Simulation summary

Compound  Symmetry  expt.  Functional  Remark  Result
CaLaAgS3  P2_1/m, No. 11  -  DFT (PBEsol)  doubtful  static dielectric constant 16
A15 Nb3Rh  -  volume = 16.73 Å³/atom (diffraction)  r2SCAN+SOC  -  volume 17 Å³ per atom
Na2CaO2  P-3m1, No. 164  -  HSE06+BSE  -  refractive index at 589 nm with excitons 1.989
PbSi6C2Ge5  R3m  -  GFN1-xTB (tight binding)  -  volume 20 Å³ per atom